Calculated properties

Compound & Space group & System & Method & Volume [Å³/atom] & lab value \\
\hline
LaH$_2$Br & R$\bar{3}$m & at a pressure of 3 GPa & LDA & 16.4 & - \\
LaInSiGe & P3m1 & - & LDA & 23.0 & - \\
Y$_4$BiP$_2$Se & P2/m & - & BEEF-vdW & 25.4 & - \\
orthorhombic Zr2PtRuSi2 & #31 & - & PBEsol & 15.9 & - \\
Ga$_4$P$_2$AsSb & P3m1 & - & GFN1-xTB (tight binding) & 24.3 & - \\
4H-ZnS & P6$_3$mc & - & PBEsol & 19.2 & volume = 19.81 Å³/atom (4-layer polytype, diffraction) \\
TaW & Cmme & - & AM05 & 16.5 & - \\
LaScCu2O2Te2 & P4mm & - & MACE-MPA-0 (machine-learned potential) & 19.2 & - \\
Mg$_4$MoTeO$_{10}$ & Amm2 & - & r2SCAN & 12.0 & - \\
BaBiBS$_4$ & C2/m & - & PBEsol & 23.6 & volume = 24.76 Å³/atom (293 K, diffraction) \\
ordered AlP$_{0.8}$As$_{0.2}$ & I$\bar{4}$m2 & at a pressure of 4 GPa & PET-OMat-S (machine-learned potential) & 20.4 & - \\
YPdAlSi$_2$ & I$\bar{4}$m2 & - & r2SCAN & 17.0 & - \\
BaHfSb$_2$ & R$\bar{3}$m & - & r2SCAN & 32.3 & - \\
Rb$_2$SnZn$_2$Te$_4$ & C2/m & - & PBEsol+U & 33.0 & - \\
Mg$_4$Zn$_3$O$_7$ & I4/mmm & (001) biaxial strain, ε = -4.5% & rigid-ion Morse (force field) & 8.8 & - \\
Ag$_2$GaBO$_4$ & I$\bar{4}$ & (001) biaxial strain, ε = +0.75% & r2SCAN & 11.3 & - \\